DFT results

DFT (PBEsol) run on BaSn₅ (P6/mmm, #191) (remark: doubtful) finished: mean density of states in a window of roughly ±0.2 eV centred on EF = 0.403 states/eV per atom
DFT (PBEsol) run on TiGeO₄ (I4̄, #82), at the lattice parameters of SiGeO₄ finished: incompressibility = 23 GPa
PET-OMAD-S (machine-learned potential) run on Pb3SeTe2 (P-3m1) finished: E_f = -0.42 eV per atom
DFT (PBEsol) run on ScGa₂Al₂ (I4/mmm, #139) (remark: doubtful: two programs disagree under PBEsol) finished: volume = 17.7 Å³/atom
SCAN run on dimorphite (As₄S₃), -0.5% (001) biaxial strain finished: effective mass of electrons = 1.08 mₑ
hybrid DFT (HSE06) run on InGa₃Al₂As₂Sb₄ (P1, #1), +2% [010] uniaxial strain finished: calculated Eg^dir = 0.899 eV, E_strained − E_unstrained = 3.321 meV per atom, longitudinal stress in uniaxial tension (+) or compression (−) = 1.894 GPa
DFT (r2SCAN) run on Ga₆As₃P₂Sb (Cm, #8), +3% [001] uniaxial strain finished: volume = 23.4 Å³/atom
rVV10 run on C₁₈Br₂F₁₀N₂S₂ (P2₁/c, #14), P = 8 GPa finished: volume = 11.1 Å³/atom [lab value: C18Br2F10N2S2 (P21/c) at ambient pressure: volume = 14.10 Å³/atom (110 K, diffraction)]
DFT (PBEsol) run on NaMnPO₅ (P1̄, #2), applied [001]–[010] shear of +3% finished: largest local spin magnetic moment μ_spin = 2.370 Bohr magnetons, E_strained − E_unstrained = 1.000 meV per atom, stress in shear = 1.051 GPa
PBE0-1/3 run on CsAlS2 (C2/c), -2.25% uniaxial strain along [010], other dimensions held finished: calculated electronic band gap = 5.89 eV
DFT (PBEsol) run on LaSc3O6 (Imm2), +1% biaxial strain in the (010) plane finished: effective mass of electrons = 1.73 mₑ
MACE-MPA-0 (machine-learned potential) run on Mo3Ir4Co (Cmm2) finished: incompressibility = 275 GPa
DFT-LDA run on CsBi₂ (Fd3̄m, #227) (remark: doubtful: the k-mesh, or the interpolation on it, may be too coarse) finished: mean density of states in a window of roughly ±0.2 eV centred on EF = 0.338 states/eV per atom
r2SCAN+rVV10 run on Mg₂V₂O₇ (P1̄, #2), ε = +1% along [010], all other strain components zero (remark: doubtful) finished: harmonic average of the effective mass of holes over crystal directions = 2.490 mₑ
hybrid DFT (HSE06) run on Cs₂UO₄ (I4/mmm, #139) finished: calculated Eg^dir = 3.897 eV
optB88-vdW run on LiAgIn₂Se₄ (Fmm2, #42) (remark: doubtful: it includes the strain energy of another functional's geometry) finished: total-energy difference E − E(ordered I4̄) = 6.793 meV per atom
hybrid DFT (HSE06) run on TlMnBr₃ (Pm3̄m, #221) finished: largest local spin magnetic moment μ_spin = 4.514 Bohr magnetons
HSE12s run on SnHg₂Zn₂S₅ (C222₁, #20) finished: calculated electronic band gap = 0.71 eV
DFT-LDA run on GeGa₄Se₇ (P3̄m1, #164) finished: mean density of states in a window of roughly ±0.4 eV centred on EF = 0.249 states/eV per atom
DFT (PBEsol) run on PrAuAl₃ (I4mm, #107) finished: E_f = -0.59 eV per atom
hybrid DFT (HSE06) run on CrAsSe (Pca2₁, #29), ↑↑↓↓ finished: net spin moment = 0.00 Bohr magnetons per atom
PBEsol+DMFT run on FeIr₃ (P6₃/mmc, #194) (remark: not the ground state) finished: largest local d moment surviving at long times in the paramagnet = 1.099 Bohr magnetons, maximum short-time (τ = 0) d-shell moment = 2.125 Bohr magnetons, quasiparticle mass renormalisation = 1.568
MS2 run on TiMo2Si3Ge3 (C2) finished: calculated electronic band gap = 0.00 eV
DFT (PBEsol) run on SbGaF6 (R-3) finished: elastic stiffness c44 = 36.41 GPa, VRH Poisson's ratio = 0.052, vL (polycrystal) = 3.167 km/s, polycrystalline transverse sound velocity = 2.177 km/s, θD^el = 288.3 K